SrAu3Zn [I4mm] by r²SCAN -> ρ × λ (worst axis) 20.5 ×10⁻¹⁶ Ω m²
tetragonal InZn4La2Si3 [P-4m2] by r²SCAN -> interband ε_2 averaged over 800–2500 nm 38
triclinic LuSc3B4O12 [P-1] by r²SCAN -> E_above_hull 6 meV per atom, cohesive energy 7.05 eV per atom, D_calc 4.38 g/cm3
orthorhombic MnW3B3 [Cmcm] by r²SCAN -> plasma energy 3.72 eV, root mean square (RMS) electron velocity on the Fermi surface 3.58 ×10⁵ m/s, bulk resistivity × electron mean free path 14.1 ×10⁻¹⁶ Ω m², minimum plasma frequency 3.63 eV, largest intraband plasma frequency 3.84 eV, electrical resistivity times electron mean free path (ρ·λ) for transport along the best axis 12.9 ×10⁻¹⁶ Ω m²
orthorhombic AgLaBaTe2S [Cmcm] by r2SCAN+rVV10 shifted to the HSE06 gap -> zero-frequency electronic refractive index 2.70, optical dielectric constant 7.28, real part of the complex refractive index at 589 nm 3.05, zero-frequency electronic birefringence Δn(0) 0.061, refractive-index anisotropy at 589 nm 0.132, direct absorption onset at α = 1 μm⁻¹ 2.23 eV
Bi2MgSe4 [R-3m] by r2SCAN+rVV10 -> mean atoms-in-molecules (AIM) basin volume for Mg 6.4 Å³, mean atoms-in-molecules (AIM) basin volume for Bi 23.8 Å³, mean atoms-in-molecules (AIM) basin volume for Se 33.2 Å³
C8H5ClN4 [P-1] by r2SCAN+rVV10 -> cell volume per atom 10.8 Å^3/atom [lab value: volume = 11.48 Å³/atom (187 K, diffraction)]
scheelite-type ErLiF4 by r²SCAN -> electron band mass 0.59 m_0
monoclinic Ge2VO6 [P21/c] by r2SCAN+U -> V_zz(V) 8.94 ×10²¹ V/m², asymmetry parameter of the electric field gradient at V 0.40, magnitude of the V quadrupole coupling constant 11.2 MHz, max. NQR freq. (V) 2.37 MHz
monoclinic Be2AgRbF6 [C2/c] by r²SCAN -> calculated smallest direct gap 3.88 eV
defect chalcopyrite cobalt thiogallate by r²SCAN -> ratio of bulk modulus to shear modulus 1.63, longitudinal sound velocity 4.96 km s⁻¹, transverse elastic wave velocity v_t 2.88 km s⁻¹, mean sound velocity v_m 3.20 km s⁻¹, θ_Debye 347 K, amorphous limit of the lattice thermal conductivity 0.79 W/(m·K)
orthorhombic La4As3P [Cmmm] by r2SCAN+rVV10 -> single-crystal elastic constant C11 131 GPa, single-crystal elastic constant C12 25.8 GPa, single-crystal elastic constant C13 63.5 GPa, single-crystal elastic constant C22 170 GPa, single-crystal elastic constant C23 25.8 GPa, single-crystal elastic constant C33 130 GPa
rhombohedral CdAg2Cs2Cl6 [R-3m] by r2SCAN+rVV10 -> 5p orbital population per Cs atom (occupied states) 6.0, Cs 5p-band center vs. VBM (occupied states) -6.96 eV, 4d orbital population per Ag atom (occupied states) 9.9, Ag 4d-band center vs. VBM (occupied states) -2.18 eV, 4d orbital population per Cd atom (occupied states) 10, Cd 4d-band center vs. VBM (occupied states) -7.18 eV
hexagonal PuClF [P-6m2] by r²SCAN -> electron band mass 4.60 m_0
monoclinic V5Se8 [C2/m] by r²SCAN -> calculated energy band gap 0.00 eV
rhombohedral Co3CrZr2 [R-3m] by r²SCAN -> cell volume per atom 14.5 Å^3/atom